At the LDA+SOC level, an Au-for-Hf substitution in CdI2-type hafnium disulfide (1 in 9) (remark: doubtful) shows a calculated width of the largest electronic gap close to E_F of 0.335 eV. In the lab, undoped HfS2 (P-3m1) shows a band gap of 2.0 eV (indirect).

At the DFT-HSE06 level, a Tl-for-Al substitution in AlIrTiMg (F-43m, cubic) (25% Tl) shows a unit-cell edge length a of 6.262 Å, an average bond length at the dopant site (8 nearest neighbors) of 2.795 Å and a relative variation of the volume per atom of 3.203 %.

According to MACE-MPA-0 (machine-learned potential), Cr8V (I4/mmm, tetragonal) has a Voigt–Reuss–Hill shear modulus of 122.2 GPa, a Hill Young's modulus E_H of 311.0 GPa, a C11 of 472.1 GPa, a C12 of 106.9 GPa, a C13 of 105.7 GPa and a C33 of 471.3 GPa.

At the HSEsol level, GaPd2MgSr (I-4m2, tetragonal) shows an electronic density of states near the Fermi level (within about 0.4 eV) of 0.388 states/eV per atom.

At the PET-MAD-S 1.6+D3(BJ) (machine-learned potential) level, P substituting for Sb (next to 3 Se and 3 Te) in Sb2Se2Te (R3m) (1 in 14) shows a substitutional energy of 0.8 eV.

At the DFT-PBEsol level, PdCs2Te2 (Immm, orthorhombic) shows a cell volume per atom of 37 Å3/atom.

At the r2SCAN+D3(BJ) level, a MgAs2O6(11-20) slab (P-31m, trigonal) (9.6 Å film) (remark: doubtful: it includes the strain energy of another functional's geometry) shows a surface energy of 1.7 J m-2.

According to DFT-PBEsol, calcium tungstate (I4_1/a, tetragonal) has a cell volume per atom of 13 Å3/atom. Measurements on it find a volume of 13.04 Å³/atom (298 K, diffraction).

At the DFT-r2SCAN level, an Ag2GeS2Te(010) slab (Imm2, orthorhombic) (17.8 Å film) shows an ionization potential of 5.2 eV.

According to DFT-PBEsol, a Heusler AlFe2Mn(110) slab (Fm-3m, cubic) (7.9 Å film) (remark: not the ground state) has a work function of 4.8 eV.

At the DFT-r2SCAN level, Sc8Se3S3 (C2/m, monoclinic) shows an electronic density of states near the Fermi level (within about 0.4 eV) of 0.546 states/eV per atom and a ΔH_mix relative to Sc4S3 (Cmmm) and Sc4Se3 (Cmmm) of 16.85 meV per atom.

According to DFT-HSE06, an InPt2Ca2(100) slab (C2/c, monoclinic) (14.5 Å film) (remark: doubtful: it includes the strain energy of another functional's geometry) has a surface energy of 1.1 J m-2.